Relaxed structures from a DFT study of interstitial P in SiC (F-43m)

They can include metastable forms, forms that only their symmetry keeps from distorting, and reference structures, such as a clean host or a free molecule. Many lattices were held, and may come from another functional.

A supercell with the defect (32 C, 1 P and 32 Si atoms, charge +1), relaxed in r2SCAN:
65
Lattice="0 8.7081 0 -8.7081 0 0 0 0 8.7081" pbc="T T T"
Si -6.559 2.175 0.049
Si -2.177 2.2 0.012
Si -4.329 4.325 0.019
Si -2.181 6.53 0.007
Si -4.274 8.693 0.099
Si -0.159 0.149 0.196
Si -6.358 6.364 0.16
C -3.227 1.104 1.124
C -5.448 3.293 1.12
C -1.085 3.286 1.089
C -7.619 5.416 1.119
C -3.253 5.435 1.095
C -1.143 7.615 1.141
C -7.645 1.133 1.2
C -5.392 7.602 1.159
Si -2.212 0.007 2.201
Si -4.346 2.194 2.176
Si -0.028 2.218 2.221
Si -6.526 4.344 2.194
Si -2.177 4.351 2.187
Si -4.319 6.504 2.217
Si -0.015 6.515 2.178
Si -6.535 8.706 2.197
C -1.163 1.11 3.235
C -5.431 1.093 3.258
C -7.634 3.308 3.26
C -3.266 3.269 3.28
C -5.428 5.406 3.266
C -1.095 5.436 3.276
C -7.635 7.597 3.25
C -3.252 7.609 3.272
Si -0.105 8.701 4.228
Si -4.306 0.01 4.308
Si -6.538 2.227 4.275
Si -6.535 6.468 4.285
Si -2.199 6.514 4.349
Si -2.193 2.183 4.37
Si -4.354 4.33 4.374
Si -0.014 4.34 4.356
C -7.781 1.16 5.161
C -5.393 7.555 5.311
C -7.601 5.418 5.418
C -1.119 7.628 5.407
C -3.275 1.078 5.455
C -5.458 3.223 5.464
C -1.088 3.259 5.459
C -3.274 5.437 5.454
Si -6.615 0.02 5.853
Si -0.067 6.461 6.387
Si -8.672 2.155 6.537
Si -6.526 4.335 6.546
Si -2.173 4.351 6.534
Si -4.349 6.53 6.544
Si -2.186 8.706 6.544
Si -4.33 2.167 6.576
C -6.598 0.607 7.455
C -1.103 1.107 7.626
C -7.608 3.274 7.624
C -3.244 3.272 7.631
C -5.397 5.402 7.62
C -1.068 5.467 7.619
C -3.268 7.616 7.632
P -7.489 7.753 7.724
C -5.275 1.162 7.867
Si -8.692 4.356 8.703

A supercell with the defect (108 C, 1 P and 108 Si atoms, charge +1), relaxed in r2SCAN:
217
Lattice="0 13.0622 0 -13.0622 0 0 0 0 13.0622" pbc="T T T"
Si -4.356 0.005 0.003
Si -6.517 2.182 0.019
Si -2.199 2.21 0.003
Si -13.059 4.359 0
Si -8.713 4.357 0.02
Si -4.352 4.364 0.001
Si -10.88 6.525 0.002
Si -6.519 6.524 0.002
Si -8.667 8.673 0.006
Si -6.522 10.874 0.005
Si -2.183 10.903 0.004
Si -10.904 2.194 0.061
Si -8.612 13.049 0.114
Si -0.157 0.16 0.193
Si -10.708 10.724 0.164
C -3.271 1.097 1.093
C -9.803 3.308 1.139
C -5.434 3.278 1.094
C -1.091 3.276 1.097
C -11.975 5.449 1.092
C -7.612 5.447 1.092
C -3.262 5.451 1.085
C -9.788 7.614 1.092
C -5.434 7.619 1.086
C -1.084 7.629 1.079
C -11.965 9.768 1.131
C -7.607 9.786 1.099
C -3.26 9.798 1.082
C -5.438 11.971 1.091
C -1.138 11.98 1.149
C -11.992 1.137 1.197
C -7.559 1.099 1.153
C -9.742 11.96 1.166
Si -10.883 0.007 2.218
Si -6.496 0.003 2.209
Si -2.219 0.012 2.221
Si -8.702 2.195 2.192
Si -4.355 2.19 2.184
Si -0.015 2.222 2.24
Si -10.883 4.381 2.202
Si -6.526 4.361 2.181
Si -2.182 4.367 2.179
Si -8.698 6.527 2.185
Si -4.35 6.533 2.176
Si -0.002 6.533 2.173
Si -10.874 8.676 2.212
Si -6.518 8.698 2.183
Si -2.176 8.708 2.171
Si -8.663 10.867 2.231
Si -4.354 10.88 2.176
Si -0.002 10.888 2.199
C -9.787 1.096 3.279
C -5.428 1.097 3.279
C -1.111 1.101 3.288
C -11.977 3.298 3.296
C -7.611 3.277 3.275
C -3.27 3.278 3.266
C -5.439 5.448 3.267
C -9.792 5.458 3.281
C -1.093 5.454 3.263
C -11.976 7.607 3.274
C -7.611 7.615 3.268
C -3.264 7.622 3.261
C -9.785 9.78 3.283
C -5.435 9.79 3.265
C -1.093 9.791 3.264
C -11.975 11.969 3.28
C -7.591 11.971 3.291
C -3.288 11.97 3.281
Si -0.007 8.697 4.349
Si -2.19 10.877 4.348
Si -8.695 0.003 4.357
Si -4.366 0.003 4.358
Si -0.014 0.003 4.356
Si -10.884 2.191 4.356
Si -6.524 2.187 4.355
Si -2.199 2.192 4.361
Si -8.701 4.364 4.355
Si -4.357 4.361 4.356
Si -0.009 4.377 4.361
Si -10.883 6.53 4.358
Si -6.526 6.528 4.358
Si -2.182 6.533 4.351
Si -8.696 8.691 4.363
Si -4.353 8.701 4.352
Si -10.882 10.873 4.357
Si -6.514 10.876 4.362
C -11.982 1.094 5.435
C -7.609 1.092 5.44
C -3.297 1.097 5.428
C -9.793 3.275 5.44
C -5.444 3.273 5.447
C -1.106 3.285 5.434
C -7.615 5.443 5.448
C -3.27 5.448 5.443
C -11.978 5.457 5.439
C -9.79 7.603 5.441
C -5.44 7.616 5.444
C -1.094 7.616 5.44
C -11.977 9.78 5.431
C -7.607 9.784 5.439
C -3.271 9.79 5.44
C -9.791 11.968 5.435
C -5.437 11.969 5.441
C -1.107 11.967 5.429
Si -6.513 0.002 6.515
Si -2.227 -0.001 6.486
Si -8.696 2.188 6.513
Si -4.363 2.185 6.532
Si -0.024 2.192 6.501
Si -10.886 4.376 6.51
Si -6.53 4.356 6.535
Si -2.188 4.363 6.532
Si -8.703 6.522 6.536
Si -4.358 6.529 6.532
Si -0.007 6.527 6.526
Si -10.885 8.68 6.505
Si -6.527 8.698 6.532
Si -2.188 8.697 6.523
Si -8.694 10.873 6.508
Si -4.363 10.876 6.523
Si -0.02 10.863 6.496
Si -10.889 13.06 6.501
C -1.169 1.102 7.533
C -9.793 1.091 7.59
C -5.446 1.09 7.621
C -11.992 3.305 7.571
C -7.621 3.262 7.622
C -3.277 3.274 7.618
C -9.795 5.432 7.625
C -5.445 5.442 7.624
C -1.096 5.447 7.619
C -11.972 7.604 7.607
C -7.615 7.612 7.622
C -3.27 7.616 7.62
C -9.783 9.757 7.57
C -5.443 9.789 7.619
C -1.098 9.787 7.608
C -11.992 11.954 7.572
C -7.59 11.964 7.584
C -3.287 11.971 7.601
Si -0.113 13.055 8.548
Si -8.652 0.006 8.631
Si -10.897 2.231 8.609
Si -10.888 10.817 8.6
Si -4.36 0.001 8.704
Si -6.533 2.177 8.71
Si -2.19 2.185 8.695
Si -8.711 4.337 8.716
Si -4.359 4.356 8.71
Si -0.009 4.359 8.704
Si -10.884 6.522 8.705
Si -6.533 6.523 8.711
Si -2.184 6.528 8.706
Si -8.702 8.698 8.7
Si -4.36 8.699 8.705
Si -0.008 8.678 8.674
Si -6.523 10.881 8.701
Si -2.214 10.873 8.672
C -12.146 1.154 9.5
C -9.743 11.896 9.631
C -11.957 9.769 9.745
C -1.125 11.985 9.736
C -7.631 1.073 9.797
C -3.269 1.091 9.792
C -9.818 3.223 9.81
C -5.448 3.264 9.8
C -1.087 3.258 9.793
C -11.971 5.438 9.795
C -7.623 5.43 9.8
C -3.267 5.443 9.797
C -9.792 7.614 9.792
C -5.445 7.615 9.796
C -1.087 7.619 9.794
C -7.621 9.799 9.791
C -3.271 9.794 9.792
C -5.445 11.972 9.797
Si -10.967 0.01 10.181
Si -0.072 10.814 10.718
Si -2.189 0.007 10.88
Si -13.029 2.162 10.881
Si -8.682 2.172 10.929
Si -4.358 2.18 10.885
Si -10.887 4.35 10.894
Si -6.526 4.356 10.894
Si -2.174 4.353 10.878
Si -13.06 6.526 10.883
Si -8.704 6.522 10.886
Si -4.35 6.532 10.883
Si -10.876 8.692 10.88
Si -6.527 8.705 10.882
Si -2.181 8.706 10.874
Si -8.698 10.886 10.885
Si -4.356 10.885 10.883
Si -6.532 13.059 10.891
C -10.916 0.609 11.78
C -5.445 1.089 11.976
C -1.109 1.115 11.974
C -11.964 3.274 11.978
C -7.606 3.275 11.993
C -3.275 3.277 11.97
C -9.793 5.439 11.974
C -5.434 5.446 11.974
C -1.088 5.443 11.971
C -11.968 7.622 11.97
C -7.602 7.603 11.97
C -3.258 7.626 11.971
C -9.751 9.758 11.97
C -5.439 9.794 11.972
C -1.067 9.826 11.967
C -7.623 11.969 11.985
C -3.264 11.978 11.97
P -11.841 12.113 12.062
C -9.622 1.171 12.239
Si -2.172 6.533 13.058
Si -13.046 8.709 13.06
Si -4.35 8.708 13.061

A supercell with the defect (32 C, 1 P and 32 Si atoms, charge +1), relaxed in HSE06 with r2SCAN's correction to the forces for the k-mesh:
65
Lattice="0 8.6873 0 -8.6873 0 0 0 0 8.6873" pbc="T T T"
Si -6.538 2.179 0.041
Si -4.313 4.316 0.008
Si -4.267 8.676 0.083
Si -0.159 0.154 0.19
Si -6.336 6.344 0.154
C -3.221 1.103 1.109
C -5.433 3.288 1.111
C -1.082 3.28 1.074
C -7.601 5.403 1.108
C -3.243 5.423 1.082
C -5.379 7.584 1.148
C -1.142 7.598 1.132
C -7.624 1.133 1.188
Si -6.517 0.001 2.18
Si -2.208 0.01 2.184
Si -4.332 2.192 2.16
Si -0.026 2.218 2.204
Si -6.509 4.337 2.179
Si -2.169 4.343 2.171
Si -4.304 6.491 2.201
Si -0.013 6.502 2.161
C -5.417 1.091 3.242
C -1.163 1.111 3.215
C -7.616 3.304 3.242
C -5.413 5.394 3.249
C -7.616 7.58 3.233
C -3.257 3.262 3.264
C -1.091 5.424 3.26
C -3.244 7.591 3.256
Si -6.519 2.229 4.248
Si -0.105 8.683 4.201
Si -4.292 0.012 4.286
Si -0.012 4.332 4.337
Si -6.517 6.454 4.262
Si -2.191 6.5 4.327
Si -2.185 2.182 4.352
Si -4.34 4.321 4.353
C -7.764 1.161 5.131
C -5.38 7.535 5.29
C -3.268 1.076 5.434
C -5.445 3.216 5.439
C -1.081 3.249 5.441
C -7.58 5.406 5.396
C -3.265 5.425 5.433
C -1.116 7.614 5.382
Si -6.589 0.034 5.815
Si -0.06 6.455 6.356
Si -2.179 0.002 6.517
Si -8.64 2.145 6.515
Si -6.507 4.328 6.519
Si -2.162 4.344 6.509
Si -4.335 6.517 6.518
Si -4.324 2.164 6.551
C -6.597 0.588 7.425
C -1.099 1.104 7.598
C -7.587 3.268 7.597
C -3.236 3.264 7.602
C -5.381 5.388 7.592
C -1.06 5.46 7.59
C -3.26 7.599 7.604
P -7.468 7.733 7.709
C -5.279 1.156 7.833
Si -2.17 2.197 8.686
Si -8.669 4.349 8.669
Si -2.172 6.519 8.682

A supercell with the defect (32 C, 1 P and 32 Si atoms, charge +1), relaxed in PBEsol with r2SCAN's correction to the forces for the k-mesh:
65
Lattice="0 8.7165 0 -8.7165 0 0 0 0 8.7165" pbc="T T T"
Si -4.326 4.332 0.008
Si -6.562 2.198 0.052
Si -4.281 8.703 0.085
Si -0.157 0.157 0.186
Si -6.355 6.364 0.152
C -3.233 1.108 1.111
C -5.449 3.302 1.116
C -1.085 3.291 1.079
C -7.629 5.424 1.111
C -3.254 5.441 1.086
C -1.142 7.622 1.132
C -7.648 1.137 1.19
C -5.399 7.61 1.152
Si -6.539 0.001 2.188
Si -2.215 0.01 2.188
Si -4.346 2.199 2.168
Si -0.027 2.225 2.213
Si -6.531 4.355 2.187
Si -2.176 4.358 2.179
Si -4.319 6.511 2.208
Si -0.013 6.524 2.17
C -1.168 1.114 3.225
C -7.64 7.607 3.248
C -5.435 1.094 3.254
C -7.641 3.314 3.253
C -3.267 3.273 3.275
C -5.43 5.41 3.26
C -1.094 5.442 3.272
C -3.253 7.616 3.264
Si -0.108 8.71 4.218
Si -4.305 0.013 4.301
Si -6.539 2.234 4.268
Si -6.539 6.473 4.278
Si -2.199 6.521 4.342
Si -2.193 2.189 4.367
Si -4.355 4.335 4.369
Si -0.012 4.346 4.352
C -7.797 1.17 5.151
C -5.388 7.551 5.304
C -7.605 5.422 5.415
C -1.123 7.639 5.403
C -3.28 1.079 5.454
C -5.463 3.226 5.46
C -1.084 3.26 5.461
C -3.275 5.441 5.451
Si -6.621 0.014 5.824
Si -0.065 6.471 6.377
Si -2.187 0.002 6.54
Si -8.669 2.155 6.539
Si -6.529 4.344 6.542
Si -2.17 4.358 6.53
Si -4.347 6.536 6.539
Si -4.338 2.171 6.573
C -6.61 0.609 7.444
C -1.103 1.109 7.622
C -7.613 3.281 7.626
C -3.247 3.274 7.628
C -5.397 5.404 7.616
C -1.067 5.477 7.616
C -3.273 7.625 7.63
P -7.489 7.76 7.717
C -5.301 1.162 7.863
Si -2.176 2.204 8.715
Si -8.7 4.366 8.699
Si -2.18 6.54 8.711
